DFT-r2SCAN predicts that GaBP2 (space group R3m) (-1.5% biaxial strain in the (0001) plane) (remark: without LO-TO splitting) has a highest Γ-point phonon frequency of 732 cm⁻¹.
DFT (LDA) gives ScAlO3 (space group R3c) a computed electronic band gap of 4.64 eV.
DFT-PBE gives orthorhombic EuGd2O3 (space group Imm2) a formation energy per atom of -2.71 eV per atom.
GLLB-SC gives rhombohedral BBe2F2O3Rb (space group R32) a computed minimum direct energy gap of 10.78 eV. As measured, it has an optical gap of 7.75 eV (UV absorption edge).
DFT (LDA) predicts that monoclinic ordered Mg0.25Hg0.75S0.5Se0.5 (space group Cm) has a formation energy per atom of -0.56 eV per atom.
DFT-PBE predicts that PbIn2ZrO6 (space group R32) (at 4.5 GPa) has an average volume per atom of 13.5 A^3/atom.
DFT-PBEsol gives B2 rhodium aluminide (space group Pm-3m) (under an applied pressure of 3 GPa) an average volume per atom of 13.1 A^3/atom.
PBE+U predicts that rhombohedral Ca3FeNiO6 (space group R-3c) has an average volume per atom of 11.8 A^3/atom.
TPSS gives hexagonal ordered Hf0.5Ti0.5N (space group P-6m2) (remark: doubtful: it includes the strain energy of another functional's geometry) a formation energy per atom of -1.74 eV per atom.
SevenNet-l3i5 (machine-learned potential) predicts that hexagonal C2HfSi (space group P63mc) has a bulk modulus B of 164 GPa.
PBE+D4 predicts that monoclinic ordered Ga0.25Al0.75N (space group Pm) has a hole eff. mass (directional harmonic avg.) of 0.700 m_0.
PBE+D3 predicts that orthorhombic AlB3N4 (space group Imm2) (under an applied pressure of 4 GPa) has a me* of 0.49 m_0.
DFT (LDA) gives monoclinic AlInN6Sc4 (space group C2/m) a computed electronic band gap of 0.82 eV.
DFT (LDA) gives trigonal vanadium(IV) sulfide (space group P-3m1) (+1.2% isotropic strain within the (0001) plane) (remark: doubtful: it includes the strain energy of another functional's geometry) a strain energy of 9.081 meV per atom.
DFT-r2SCAN predicts that rhombohedral GaN2Y (space group R-3m) has a hole eff. mass (directional harmonic avg.) of 0.708 m_0.
PBE+D3(BJ) predicts that trigonal Pt2Se4Te2V (space group P-3m1) (-2% isotropic strain within the (0001) plane) has a relative change in the (0001) interplanar spacing of 3.760 %.